Computed values

1. AlZr2Si2 (#71): DFT-LDA average volume per atom 16.6 Å³/atom
2. CuPt-ordered Ga2PAs (#160), under biaxial strain of -0.5% in the (0001) plane: DFT (PBEsol) average volume per atom 21.2 Å³/atom
3. Al2WO6 (P-31m), -2.4% biaxial strain in the (0001) plane: DFT (PBEsol) average volume per atom 9.1 Å³/atom
4. ZnHg3Se4 (#121): optB88-vdW average volume per atom 28.6 Å³/atom
5. HfAlC2 (P4/mmm), -1.2% uniaxial strain along [001]: HSE06 hybrid DFT average volume per atom 11.4 Å³/atom
6. Nb4ZnAlN2 (P-6m2): PET-OMat-S (machine-learned potential) (remark: doubtful: it relaxed to a cell whose proportions differ from the given one's by over 8%) average volume per atom 14.6 Å³/atom
7. NbAu2 (P6/mmm), at 12 GPa: PET-OMAD-S (machine-learned potential) average volume per atom 15.9 Å³/atom [experimental value: NbAu2 (P6/mmm) at ambient pressure: volume 16.69 Å³/atom (diffraction)]
8. Al4GaP2As3 (#119): rev-vdW-DF2 average volume per atom 22.2 Å³/atom
9. Mo2WNb2 (#139): DFT (PBEsol) average volume per atom 16.2 Å³/atom
10. BaSi2 (barium disilicide) (#212): HSE06 hybrid DFT average volume per atom 25.2 Å³/atom [experimental value: BaSi2 (P-3m1): volume 25.20 Å³/atom (diffraction)]
11. Ti2HfC2N (#156): vdW-DF3-opt2 average volume per atom 10.6 Å³/atom
12. La3O2S (#164): HSE06 hybrid DFT average volume per atom 19.4 Å³/atom
13. FeW (#65): r2SCAN meta-GGA average volume per atom 13.0 Å³/atom
14. BSe (boron monoselenide) (#166): DFT-LDA average volume per atom 15.8 Å³/atom
15. HfAuIn (F-43m), -1% biaxial strain in the (001) plane: r2SCAN meta-GGA average volume per atom 21.9 Å³/atom
16. Hg2Au2YMg (#164): HSE12s average volume per atom 21.5 Å³/atom
17. Lu3BiSb2O6 (C2/m): DFT (PBEsol) average volume per atom 16.8 Å³/atom
18. PdPtLu2 (#225): OFR2 average volume per atom 19.5 Å³/atom
19. AgBiOTe (P4/nmm): SevenNet-l3i5 (machine-learned potential) average volume per atom 21.8 Å³/atom
20. SnCdCu2Se3Te (#8): HSE06 hybrid DFT average volume per atom 26.2 Å³/atom
21. AlGaNa2O4 (#82): DFT (PBEsol) average volume per atom 12.6 Å³/atom
22. W2Ti2CN3 (#25): r2SCAN meta-GGA average volume per atom 10.1 Å³/atom
23. VSe (vanadium monoselenide) (#187): r2SCAN meta-GGA average volume per atom 15.4 Å³/atom [experimental value: VSe (P63/mmc): volume 16.59 Å³/atom (diffraction)]
24. Si5C3 (#38), external pressure of 4 GPa: DFT (PBEsol) average volume per atom 11.8 Å³/atom
25. Ga2AlInP4 (#25): r2SCAN meta-GGA average volume per atom 21.6 Å³/atom
26. Sc3N2 (#166): DFT-LDA average volume per atom 13.6 Å³/atom
27. Mo2Ru3Ni (P-6m2): HSE06 hybrid DFT average volume per atom 13.9 Å³/atom
28. Be2Li2PAs (#187): N12 average volume per atom 13.7 Å³/atom
29. orthorhombic potassium cyanide (#59): DFT (PBEsol) average volume per atom 22.1 Å³/atom
30. In2SeBr2Cl2 (#69): r2SCAN+SOC average volume per atom 32.7 Å³/atom
31. GaIn2AsSb2 (#44): DFT-LDA average volume per atom 29.5 Å³/atom
32. Be2SnSiAs4 (I-4): HISS average volume per atom 20.2 Å³/atom